Calculated properties

With hybrid DFT (HSE06), we obtain for RbGaF4 (space group Cmcm) a calculated smallest direct band-gap energy Eg,dir of 8.19 eV. With DFT (r2SCAN), we obtain for cupric oxide (space group P42/mmc, tetragonal) a net magnetic moment μ of 0.00 μ_B/atom. Calculations on magnesium thioaluminate (space group I-42m, tetragonal) with PET-OMAD, quasi-harmonic to first order (on a structure that the potential relaxed and DFT didn't) yield a MLIP-predicted CLTE at T = 300 K, averaged over the three axes of 4.6 ppm/°C, a MLIP-predicted mean CLTE, 300 K to 1000 K of 5.6 ppm/°C, a Grüneisen parameter γ at 300 K (MLIP) of 0.34, an αa(300 K) from a machine-learned interatomic potential of 10.2 ppm/°C, a linear thermal expansion coefficient along the b axis at 300 K from a machine-learned potential of 10.2 ppm/°C and a coefficient of linear thermal expansion parallel to c at 300 K (machine learning force field) of -6.7 ppm/°C. Calculations on GeMoO4 (space group I41/a, tetragonal) with DFT (r2SCAN) yield a net magnetic moment μ of 0.00 μ_B/atom. With Boltzmann equation in PET-MAD, on a structure that the potential relaxed and DFT didn't, we obtain for IrAsTe (space group Pmn21, orthorhombic) (temperature: 300) a mean LTC at 300 K (phonon Boltzmann equation, machine-learned force field) of 25.92 W/m·K, a MLIP-BTE lattice thermal conductivity κL in the best-conducting direction at 300 K of 30.24 W/m·K, a MLIP-BTE phonon thermal conductivity at 300 K, minimised over all directions of 22.13 W/m·K, a κph anisotropy ratio (max/min, 300 K, MLFF + BTE) of 1.37, an average lattice thermal conductivity without isotope scattering at 300 K from the Boltzmann transport equation with a machine-learned interatomic potential of 26.59 W/m·K and a mean relative phonon linewidth at 300 K (BTE, machine-learning potential) of 0.2 %. Calculations on BiGeAsO6 (space group P312) with hybrid DFT (HSE06) yield a ΔHf of -1.42 eV atom⁻¹. Calculations on RbMgBr3 (space group P4/mbm, tetragonal) with DFT-LDA yield a 1/α at 30.4 nm (TDDFT) of 77.4 nm, a 1/α at 58.4 nm (TDDFT) of 12.0 nm, a reflectance at a wavelength of 30.4 nm from time-dependent density functional theory of 0.40 %, a reflectance at a wavelength of 58.4 nm from time-dependent density functional theory of 7.2 % and an absorption length ratio L_abs(30.4 nm)/L_abs(58.4 nm) of 6.5. Calculations on BaTa2S4 (space group P2221, orthorhombic) with r2SCAN+rVV10 yield a ΔHf of -1.61 eV atom⁻¹. With r2SCAN+rVV10, we obtain for BaPoO3 (space group Pm-3m, cubic) a mean atomic volume of 17.0 Å³ per atom. Calculations on InI (space group Cmcm) with rev-vdW-DF2 yield a mean atomic volume of 37.0 Å³ per atom. Experiment gives it a volume of 37.20 Å³/atom (diffraction). With DFT (r2SCAN), we obtain for TiAl2Ge (space group I4/mmm, tetragonal) a r2SCAN electron-phonon resistivity at 300 K in the lowest-resistivity direction of 27.89 μΩ-cm, a resistivity ratio of the least conductive to the most conductive direction at the r2SCAN level of 1.28, a r2SCAN electron-phonon resistivity at 77 K in the Ziman approximation of 3.49 μΩ-cm, a temperature coefficient of the phonon-limited resistivity at 300 K in r2SCAN of 0.39 % per K, a Drude transport lifetime τtr at T = 300 K of 12.5 fs and an unscreened plasma frequency ωp from the r²SCAN functional of 3.46 eV. Calculations on BaHg2Pb2 (space group I4/mmm, tetragonal) (element: Ba) with r2SCAN, harmonic yield a one-dimensional root-mean-square displacement of barium at 298 K from r2SCAN of 0.151 Å. Calculations on langasite-type Ba3Ga2Ge4O14 with DFT (r2SCAN) (remark: without LO-TO splitting) yield a maximum zone-center phonon frequency (no LO-TO splitting) of 835 cm^-1. Calculations on Li2ThN2 (space group P-3m1, trigonal) with DFT (r2SCAN) yield a mass density of 7.00 g/cm3, an E_hull (compound itself excluded from the hull) of -114 meV atom⁻¹ and an atomization energy per atom of 4.95 eV atom⁻¹. In the lab, Li2ThN2 (P-3) shows a density of 6.98 g/cm³ (X-ray density). With DFT (r2SCAN), we obtain for LuCoB2 (space group Pnma, orthorhombic) a mean atomic volume of 10.8 Å³ per atom. Calculations on InSnTeI (space group Pmn21, orthorhombic) with mBJ yield a calculated Eg^dir − Eg (mBJ) of 0.17 eV. Calculations on KLaCdO3 (space group R3m, rhombohedral) with DFT (r2SCAN) yield a mass density of 5.26 g/cm3, an E_hull (compound itself excluded from the hull) of 32 meV atom⁻¹ and an atomization energy per atom of 4.69 eV atom⁻¹. Calculations on CaAlSi (space group I41md, tetragonal) with DFT (r2SCAN) yield a mean atomic volume of 22.0 Å³ per atom. Calculations on KNaSn (space group P63/mmc, hexagonal) with r2SCAN+rVV10, for the best-conducting or the mean polarisation yield a lowest plasmon resonance energy (max-conductivity or avg. polarization) of 9.44 eV. With hybrid DFT (HSE06), we obtain for Rb2SnBr4 (space group P4/mmm, tetragonal) a calculated band-gap energy of 0.37 eV. With hybrid DFT (HSE06), we obtain for K2AuOH (space group P21/m) a calculated smallest direct band-gap energy Eg,dir of 3.16 eV. With r2SCANh, we obtain for La3TlC (space group Pm-3m, cubic) a calculated band-gap energy of 0.00 eV. With DFT (r2SCAN), we obtain for Zr2Pt2InSb (space group P-4m2, tetragonal) a net magnetic moment μ of 0.00 μ_B/atom. With r2SCAN+rVV10, we obtain for Sr2Pb2BrCl7 (space group Pm, monoclinic) a mean atomic volume of 26.3 Å³ per atom. Calculations on Sb(NH2)S (space group Immm, orthorhombic) with HSE06+D3 yield a net magnetic moment μ of 0.00 μ_B/atom. With r2SCAN+rVV10, we obtain for lead bromide iodide (space group Pnma, orthorhombic) a mean atomic volume of 32.7 Å³ per atom. With DFT (r2SCAN), we obtain for CuAl (space group Pm-3m, cubic) a ΔHf of -0.17 eV atom⁻¹. Experimentally, CuAl (C2/m) has a formation enthalpy of -9.8 kcal/mol (298 K). With linear response in PBEsol, we obtain for CaCu5-type LaCu5 an electron-phonon coupling strength of 0.44. With DFT (r2SCAN), we obtain for Lu3AlN (space group Pm-3m, cubic) a mass density of 9.60 g/cm3, an E_hull (compound itself excluded from the hull) of -34 meV atom⁻¹, an atomization energy per atom of 5.33 eV atom⁻¹ and a Fermi-level density of states of 0.38 per eV per atom. With r2SCAN+rVV10, we obtain for SrAl2I8 (space group P2/c, monoclinic) a ΔHf of -1.08 eV atom⁻¹. With r2SCAN+rVV10, we obtain for bismuth antimonide (space group Fm-3m, cubic) a mass density of 8.70 g/cm3, an E_hull (compound itself excluded from the hull) of 53 meV atom⁻¹, an atomization energy per atom of 2.63 eV atom⁻¹ and a Fermi-level density of states of 0.30 per eV per atom. Experiment gives BiSb (R-3m) a density of 8.392 g/cm³ (284.15 K, specific gravity of Bi-Sb alloy). With r2SCAN+rVV10, we obtain for Y2Re2I (space group R-3m, rhombohedral) a ΔHf of -0.53 eV atom⁻¹.